Computed values

DFT-PBEsol gives BaAg2SnSe4 (I-4) a volume of 27 Å³ per atom. As measured, BaAg2SnSe4 (I222) has a volume of 27.81 Å³/atom (298 K, diffraction).
rMS-RPBEl predicts that iron monophosphide (FeP) (I4/mmm) has a magnetic moment of 0.0 μB per atom.